| Crystal | Space group | Case | Functional | Remark | Result | expt. |
|---|---|---|---|---|---|---|
| ScAsSe2Te | - | sheet, on the lattice of ScSbSe2Te | PW91 | doubtful | IP 5.06 eV | - |
| ordered Al₀.₅Ga₀.₅As | P1, No. 1 | - | LDA | - | lattice parameter a 3.973 Å; b-axis length 6.878 Å; cell parameter along the c axis 7.653 Å; D_calc 4.580 g/cm3; mean nearest-neighbor separation 2.436 Å | - |
| InAsO₄ | P3₁21, No. 152 | - | MACE-MPA-0 (machine-learned potential) | - | formation energy from the elements -1.50 eV atom⁻¹ | InAsO4 (phase not stated): formation enthalpy = -233.8 kcal/mol (298 K) |
| Li₂Nb₄O₁₁ | C2/m, No. 12 | at 12 GPa | rev-vdW-DF2 | doubtful | average electron effective mass 1.04 mₑ | - |
| corundum-type In₂O₃ | - | -2.4% (0001) biaxial strain | HSE06@PBE | - | theoretical E_g 2.77 eV | unstrained In2O3 (rhombohedral (corundum-type), from the matched diffraction card and hexagonal indexing, R-3c): optical gap = 3.08 eV (powder, UV-visible absorption) |
| B1 ScN | - | - | r²SCAN | - | ν (Hill average) 0.189; longitudinal wave velocity of the polycrystalline aggregate 10.14 km s⁻¹; speed of sound (shear waves, polycrystal) 6.283 km s⁻¹; elastic Debye temperature θ_D 915.1 K | Debye temperature = 721 K |
| Ti₂Hf₂VN₅ | I4mm, No. 107 | - | PET-OMat-S (machine-learned potential) | - | stiffness matrix element C44 104.6 GPa; ν (Hill average) 0.267; longitudinal wave velocity of the polycrystalline aggregate 6.954 km s⁻¹; speed of sound (shear waves, polycrystal) 3.923 km s⁻¹; elastic Debye temperature θ_D 594.1 K | - |
| PbAl₂S₄ | Cccm, No. 66 | +1% (001) biaxial strain | PET-OMat-S (machine-learned potential) | - | atomic volume 24.1 Å³ per atom | - |